Simulation summary

| compound | symmetry | experiment | theory | remark | result |
|---|---|---|---|---|---|
| BiSeI | P3m1 | BiSeI (Pnma): volume = 32.34 Å³/atom (293 K, diffraction) | r2SCAN+rVV10 | - | V/N 34.6 Å^3/atom |
| lead palladium fluoride PbPdF6 | R-3 | - | DFT (PBE) | - | maximum on-site magnetic moment 1.25 Bohr magnetons; magnetization 0.18 T |
| Cs2MnSnCl6 | Fm-3m | - | r2SCAN meta-GGA | - | theoretical density 3.58 g/cm³; energy relative to competing phases 17 meV/atom; atomisation energy per atom 3.36 eV per atom |
| ZrGeBr6 | R-3 | - | HSE06+D3 | - | V/N 28.8 Å^3/atom |
| cesium copper antimonide Cs2CuSb | C2/m | - | r2SCAN meta-GGA | - | ΔE_f -0.38 eV per atom |
| cadmium indium aluminum telluride CdInAlTe4 | Pc | - | HSE06 hybrid DFT | - | calculated E_gap 2.15 eV |
| K2NiF4-type Eu2TiO4 | - | - | r2SCAN+rVV10 | - | ΔE_f -3.44 eV per atom |
| NdTl | Cmcm | - | DFT (PBE) | 4f moments left out | magnetization M 0.00 μB/atom |